DFT results

SrMgAu2Ga2 (P-3m1, #164) was studied in r2SCAN+SOC, where its volume equals 21.3 Å³ per atom.
Within optB88-vdW, Ga2BSb3 (Imm2, #44) (remark: without LO-TO splitting) is found to have a highest zone-center phonon of 494 cm⁻¹.
Pb4CdSTe4 (R-3m, #166) (+1% [1-100] uniaxial strain) was studied in r2SCAN0+SOC, where its theoretical smallest direct gap equals 1.043 eV, its energy relative to the unstrained cell equals -0.285 meV/atom and its uniaxial stress, positive in tension equals -0.020 GPa.
Within DFT-r2SCAN, LuWO4 (Cmmm, #65) (remark: doubtful: a missing or small moment may come from starting with too little spin, or none) is found to have a theoretical band gap of 0.00 eV.
Zn2SiO4 (Fd-3m) was studied in DFT-PBEsol, where its theoretical band gap equals 2.50 eV. In the lab, Zn2SiO4 (willemite, R-3) shows a band gap of 5.4 eV.
GdVO4 (P4/nbm, #125) was studied in DFT-PBEsol (remark: without LO-TO splitting), where its highest zone-center phonon equals 800 cm⁻¹. Experimentally, GdVO4 (I41/a) has a highest zone-centre phonon of 830 cm⁻¹ (Raman).
TaTiWMo (F-43m, #216) was studied in PET-OMat-S (machine-learned potential) (remark: without LO-TO splitting), where its highest zone-center phonon equals 251 cm⁻¹.
Within Tersoff (force field), BeO (P42/mnm) (+3% uniaxial strain along [100]) is found to have an energy relative to the unstrained cell of 7.886 meV/atom and a uniaxial stress, positive in tension of 10.35 GPa.
Within r2SCAN+D3(BJ)-ATM, Cd3Zn3S2Se4 (P3m1, #156) is found to have a theoretical band gap of 1.31 eV.
Within DFT-PBEsol, Au2AgPd3In2 (C222, #21) is found to have a lowest optical phonon at the zone centre (negative if imaginary) of 51.63 cm⁻¹.
TeSe2 (C2/m, #12) (+2% [001] uniaxial strain) was studied in r2SCAN+D3(BJ), where its longest distance from Se to its first shell of neighbours equals 2.407 Å and its mean transverse strain equals -1.323 %.
SnH4 (C2/c, #15) (pressure: 3 GPa) was studied in rVV10 (remark: without LO-TO splitting), where its highest zone-center phonon equals 1898 cm⁻¹.